We ran PBEsol on TiTa2Nb3N6 (P3m1) and found that its bulk modulus B is 333 GPa.

We ran optB88-vdW on Al6P2AsSb3 (P3m1) (+3% (11-20) biaxial strain) and found that its energy relative to the unstrained structure is 17.93 meV atom⁻¹ and its ⟨σ∥⟩ (tension positive) is 3.647 GPa.

When kusachiite (copper bismuth oxide) is calculated with r2SCAN (remark: not the ground state), the largest atomic spin magnetic moment is 0.632 Bohr magnetons. Experiment gives it an ordered moment of 0.85 μB (for Cu, by neutron diffraction).

When YAlSi (P4/nmm) is calculated with rev-vdW-DF2, the mean atomic volume is 19.4 Å3/atom. In experiments on YAlSi (Cmcm), the volume is 19.57 Å³/atom (diffraction).

When BaAu2SiTe3Se (P1) (under uniaxial strain of -1.6% in the [100] direction) is calculated with GW (G0W0@HSE06), the calculated minimum direct band gap is 1.571 eV.

When Cs2Ge2O3 (R-3m) is calculated with LDA, the E_form is -1.63 eV/atom.

We ran r2SCAN+rVV10 on Cd2GeO4 (cadmium orthogermanate) (C2/m) and found that its mean atomic volume is 11.4 Å3/atom. Experimentally, Cd2GeO4 (Pnma) has a volume of 13.54 Å³/atom (diffraction).

When Ni2B (dinickel boride) (I4/mcm) (under uniaxial strain of -2.4% in the [001] direction) is calculated with OFR2, the calculated E_gap is 0.00 eV. As measured, unstrained Ni2B (I4/mcm) has a band gap of 0 eV (metallic, no gap).

When Sr3Ga2O6 (I4/mmm) is calculated with PBEsol, the CBM effective mass is 0.34 m_e.

When La2ZnGa (Pmm2) is calculated with r2SCAN, the E_form is -0.49 eV/atom.

We ran DD-PBE0 on RbBiSTe (R3m) (on the lattice of CsBiSTe) and found that its calculated E_gap is 1.98 eV.

When ordered Sc0.75Al0.25N (C2/m) (-0.75% (001) biaxial strain) is calculated with r2SCAN, the maximum distance from N to its first-shell neighbors is 2.276 Å and the (001) out-of-plane strain is 0.462 %.

We ran MACE-MPA-0 (machine-learned potential) on YInSc2Al2N6 (Cm) and found that its bulk modulus B is 180 GPa.

We ran PET-OMAD-S (machine-learned potential) on Na2CdSe2 (P3m1) and found that its C44 is 14.58 GPa, its Voigt-Reuss-Hill Poisson ratio ν_VRH is 0.287, its speed of sound (longitudinal, polycrystalline) is 3.325 km/s, its S-wave velocity of the polycrystalline material is 1.817 km/s and its Debye characteristic temperature from elastic data is 207.2 K.

We ran HSE06 on NbRuPtAl (I-4m2) and found that its E_form is -0.83 eV/atom.

When SrCuNiP2 (I-4m2) is calculated with r2SCAN, the average DOS within approximately ±0.2 eV of the Fermi level is 0.299 states/eV per atom, the ħω_p (directional average) is 4.107 eV, the in-plane Drude plasma frequency is 4.180 eV, the ħω_p,c is 3.957 eV, the orientationally averaged ρλ figure of merit is 17.29 10⁻¹⁶ Ω m² and the product of resistivity and electron mean free path in the ab plane is 17.07 10⁻¹⁶ Ω m².

We ran LDA on Rb2KTlCl4 (P2/m) and found that its bulk modulus B is 24 GPa.

When TaWMo4 (Cmmm) is calculated with AM05, the E_form is -0.09 eV/atom.

When HfTiSi (P4/nmm) is calculated with PET-OMat-S (machine-learned potential), the isotropic shear modulus μ (Hill approximation) is 56.86 GPa, the Hill-averaged Young's modulus is 149.3 GPa, the C11 is 164.9 GPa, the C12 is 127.8 GPa, the C13 is 90.06 GPa and the C33 is 260.0 GPa.

We ran r2SCAN on LaScGa2 (P4/mmm) (under uniaxial strain of -0.5% in the [001] direction) and found that its lowest zone-centre optic mode frequency (negative when imaginary) is 83.23 1/cm.

When Mg5S3SeTe (Imm2) is calculated with r2SCAN, the mean atomic volume is 25.3 Å3/atom.

When ZrSe5 (Cmcm) (under uniaxial strain of -0.8% in the [001] direction) is calculated with rVV10, the energy relative to the unstrained structure is 0.365 meV atom⁻¹ and the axial stress under uniaxial loading (tensile positive) is -0.541 GPa.

We ran rev-vdW-DF2 on AlSiSe (R-3m) and found that its mean atomic volume is 23.7 Å3/atom.

When TiNbRu3Ga (Amm2) (under uniaxial strain of -1.5% in the [001] direction) is calculated with PBEsol, the lowest zone-centre optic mode frequency (negative when imaginary) is 127.9 1/cm.

When K2NaNbO8 (I-42m) is calculated with PBEsol, the lowest zone-centre optic mode frequency (negative when imaginary) is 43.78 1/cm, the average ε∞ is 2.865, the n_avg (long-wavelength limit, mean over directions) is 1.693 and the birefringence n∥ − n⊥ relative to the optic axis is -0.012.

When Be2ZnCdSe4 (Pc) is calculated with OFR2, the hole conductivity effective mass (directional harmonic mean) is 0.420 m_e.

We ran r2SCAN on InAl2As3 (Imm2) and found that its a is 4.107 Å, its cell parameter along the b axis is 12.32 Å, its unit-cell parameter c is 5.819 Å, its mass density is 4.438 g/cm3, its average nearest-neighbor distance ⟨dNN⟩ is 2.481 Å and its minimum first-shell coordination distance d_min of As is 2.450 Å.

We ran PBEsol+D3 on Sr2CaSbBr2Cl (P4/mmm) and found that its hole conductivity effective mass (directional harmonic mean) is 0.278 m_e, its isotropic shear modulus μ (Hill approximation) is 19.35 GPa, its Hill-averaged Young's modulus is 48.40 GPa, its C11 is 80.70 GPa, its C12 is 6.30 GPa and its C13 is 6.97 GPa.

We ran QSGW on half-Heusler TaRhSn and found that its calculated minimum direct band gap is 2.044 eV.

We ran PBEsol on AgInSb (Ima2) and found that its bulk modulus B is 70 GPa.

When Sr3Sc2O6 (I4/mmm) ((001)-plane biaxial strain: +2.4%, cell clamped out of plane) is calculated with HSE06, the calculated E_gap is 4.05 eV.

When Y6NiPdAg4 (C2/m) is calculated with AM05 (remark: doubtful: it includes the strain energy of another functional's geometry), the ΔE_mix vs. P-3m1 Y3PdAg2 and P-3m1 Y3NiAg2 is -0.939 meV atom⁻¹.